crystal  space group  case  theory  remark  net spin moment [Bohr magnetons per atom]  observed
Fe3Sn  No. 194  -  DFT (PBEsol)  -  1.64  net moment 1.7 μB/atom (at 2 K, by SQUID magnetometry, on a single crystal)
Ni2PtF8(110) slab  No. 12  10.8 Å film  r2SCAN+rVV10  not the ground state  0.36  -
TiNi8(100) slab  No. 139  3.7 Å film  DFT (r2SCAN)  -  0.58  -
Mn2ZnC  R-3m  -  HISS  -  1.41  -
thulium orthovanadate  No. 88  -  TM  -  0.33  -
Mn2NiAl3(110) slab  No. 123  7.8 Å film  HISS  -  1.26  -
double perovskite Sc2MnNiO6  -  -  r2SCAN+rVV10  not the ground state  0.50  -
Ti2CrRh(110) slab  No. 123  10.6 Å film  DFT (PBEsol)  -  0.34  -
Ca2RuCuO6  No. 146  -  WC  -  0.10  -
Ni2Co8Pt  C2/m  -  DFT (PBEsol)  -  1.36  -
Co2AgCu(11-20) slab  No. 160  3.9 Å film  DFT (PBEsol)  -  0.92  -
Fe2CoPd3(110) slab  No. 123  3.7 Å film  HSE12s  -  1.74  -
GdScGe  I4/mmm  -  DFT (PBEsol)  -  2.61  saturation moment per atom 2.333 μB (approximate)
Rh3Ni4  No. 139  -  DFT (r2SCAN)  -  0.87  -
CoPd2  C2/m  (001) surface, 11.9 Å film  HISS  doubtful: the cells may be in different spin or electronic states, so their differences needn't come from the stated change  0.96  -
LiMnIrO6(11-20) slab  No. 149  5.0 Å film  hybrid DFT (HSE06)  -  0.33  -
HfNbCrN3  No. 12  -  hybrid DFT (HSE06)  not the ground state  0.48  -
Fe4CoGa(110) slab  No. 123  8.1 Å film  DFT (PBEsol)  -  1.85  -
CrIr4  I4/m  (001) surface, 5.7 Å film  r2SCAN+rVV10  -  0.37  -
Co4Ni(110) slab  No. 87  11.6 Å film  MS0  -  1.62  -
Ba3Pd2PtMn3Ga3  No. 8  -  HSE12s  -  1.07  -
Fe3Ni8  C2/m  (110) surface, 9.5 Å film  HSE12s  doubtful: the run may have ended in a false, metastable or unconverged electronic or spin state  1.63  -
Fe13SnGe2  No. 123  -  DFT (PBEsol)  -  1.65  -
Cs4NiO4  No. 12  -  hybrid DFT (HSE06)  -  0.22  -